First-principles data

When SrHgCl3 (space group R3c) is calculated with vdW-DF-C09, the lowest ω_opt(Γ) (< 0 if imaginary) is -183.1 cm⁻¹.
When Mg₂SnSiO₆ (space group #146) is calculated with DFT (r2SCAN), the calculated density is 4.870 g/cm³, the mean nearest-neighbour distance is 1.878 Å, the a-axis length is 5.029 Å, the unit cell dimension c is 13.61 Å and the average Sn-site bond length (6 nearest neighbors) is 2.066 Å.
We ran PET-OMat-S (machine-learned potential) on ZnGa6SiN8 (space group P-42m) and found that its heat of formation is -0.55 eV/atom.
When Li2Sn2C3 (space group R3m) is calculated with DFT-PBEsol, the cell volume per atom is 13.9 Å3/atom.
We ran hybrid DFT (HSE06) on HfSi₃O₈ (space group #160) and found that its calculated direct band gap is 6.084 eV.
When ordered GeS₀.₂Se₀.₈ (space group #71) is calculated with PET-MAD-S 1.6 (machine-learned potential) (remark: without LO-TO splitting), the highest phonon wavenumber at q = 0 (without LO–TO splitting) is 197 cm⁻¹.
When WCrCN (space group #119) (at 2 GPa) is calculated with DFT-PBE, the net magnetic moment μ is 0.52 μ_B/atom.
We ran DFT-PBEsol on ilmenite-type lithium niobate (-1.2% biaxial strain in the (0001) plane) and found that its a-axis length is 5.133 Å, its unit cell dimension c is 14.24 Å, its calculated density is 4.534 g/cm³, its mean nearest-neighbour distance is 1.925 Å, its minimum distance from O to its nearest neighbors is 1.880 Å and its largest O–ligand distance in the first coordination shell is 2.222 Å. Experiment gives unstrained LiNbO3 (R-3) a = 5.212, c = 14.356 Å (powder, Powder X-ray Rietveld refinement). Experiment gives unstrained LiNbO3 (trigonal, R3c) a density of 4.64 g/cm³ (X-ray density).
When AlScN2 (space group P3m1) is calculated with r2SCAN+rVV10, the m_h* (harmonic average over directions) is 0.469 m_e.
When YSc2In3N6 (space group P3m1) (+1% biaxial strain in the (0001) plane) is calculated with DFT-PBEsol (remark: doubtful), the m_h* (harmonic average over directions) is 0.697 m_e.
When SnHfGe₂ (space group #160) is calculated with PET-OMAD-S (machine-learned potential), the lowest ω_opt(Γ) (< 0 if imaginary) is -65.69 cm⁻¹.
When half-Heusler ScPtSb (space group F-43m) is calculated with DFT-PBE, the lowest ω_opt(Γ) (< 0 if imaginary) is 148.6 cm⁻¹.
When ordered ZnCl₁.₅Br₀.₅ (space group #187) is calculated with PBEsol+D3(BJ), the average electron effective mass is 0.22 m_e.
When cristobalite-type BPO4 (space group I-4) (-1.6% biaxial strain in the (001) plane) is calculated with DFT-PBEsol, the a-axis length is 4.315 Å, the unit cell dimension c is 6.733 Å, the calculated density is 2.803 g/cm³, the mean nearest-neighbour distance is 1.477 Å, the minimum distance from B to its nearest neighbors is 1.465 Å and the largest B–ligand distance in the first coordination shell is 1.465 Å. When unstrained BPO4 (I-4) is measured, a = 4.33 Å (powder, X-ray diffraction). When unstrained BPO4 (high-cristobalite type, I-4) is measured, the density is 2.802 g/cm³ (X-ray density).
We ran DFT-PBE on Pb₂HfTiO₆ (space group #25) (-1% uniaxial strain along [010]) and found that its calculated VBM–CBM gap is 2.25 eV.
We ran DFT-PBE on ordered Sn₀.₆₂₅Ge₀.₃₇₅ (space group #215) (+2.4% biaxial strain in the (001) plane) and found that its cell volume per atom is 32.8 Å3/atom.
When Ti₂CrN₃ (space group #71) (+1.6% biaxial strain in the (001) plane) is calculated with WC, the net magnetic moment μ is 0.31 μ_B/atom.
When CoAgCu₂ (space group #65) is calculated with MACE-MPA-0 (machine-learned potential) (remark: without LO-TO splitting), the highest phonon wavenumber at q = 0 (without LO–TO splitting) is 231 cm⁻¹.
We ran HSE06+D4 on 3R-silver indium oxide (-1.2% biaxial strain in the (10-10) plane) and found that its calculated VBM–CBM gap is 1.68 eV. As measured, unstrained AgInO2 (R-3m) has a band gap of 2.0 eV.
We ran PBE+U on Ni₂P₃O₁₀ (space group #11) and found that its heat of formation is -2.21 eV/atom.
When ordered InSb₀.₈As₀.₂ (space group #160) (-3% uniaxial strain along [0001]) is calculated with DFT (LDA), the DOS within ~0.2 eV of E_F is 0.043 states/eV per atom.
We ran HSE06@PBE on PbZrO3 (space group Amm2) and found that its calculated VBM–CBM gap is 3.66 eV.
When GeTi₃O₈ (space group #5) is calculated with PET-OMat-S (machine-learned potential), the bulk modulus B_0 is 92 GPa.
When Ni₄AlSi (space group #187) is calculated with DFT (LDA) (remark: doubtful: it includes the strain energy of another functional's geometry), the heat of formation is -0.55 eV/atom.
When Mg₅ZnO₆ (space group #157) (+1% biaxial strain in the (10-10) plane) is calculated with DFT-PBEsol, the m_h* (harmonic average over directions) is 1.194 m_e, the strain energy is 1.147 meV/atom and the average of the two in-plane principal stresses (tension taken as positive) is 1.686 GPa.
We ran DFT-PBE on a two-dimensional (2D) nanosheet of carbon (C) (+2% uniaxial strain in its plane, at right angles to a shortest lattice vector) and found that its workfunction is 4.48 eV.
When LaAgZn (space group #187) (-1% uniaxial strain along [11-20]) is calculated with revPBE+D3(BJ), the DOS within ~0.2 eV of E_F is 0.612 states/eV per atom, the strain energy is 0.755 meV/atom and the σ (uniaxial, tension positive) is -0.911 GPa.
We ran WC on ilmenite magnesium metastannate (-0.5% biaxial strain in the (0001) plane) and found that its average electron effective mass is 0.27 m_e.
We ran PBE+D3(BJ) on Mg2AsTe2 (space group P63/mmc) and found that its calculated density is 5.138 g/cm³, its mean nearest-neighbour distance is 2.812 Å, its a-axis length is 4.076 Å, its unit cell dimension c is 17.02 Å and its average As-site bond length (6 nearest neighbors) is 2.764 Å.
When CsGeBrI2 (space group Pmm2) is calculated with DFT-PBEsol, the cell volume per atom is 38.4 Å3/atom.
When CsPbClBr2 (space group P4/mmm) is calculated with PET-OMAD-S (machine-learned potential), the heat of formation is -1.44 eV/atom.
When PtSi₃P₂ (space group #1) is calculated with hybrid DFT (HSE06), the calculated direct band gap is 1.759 eV.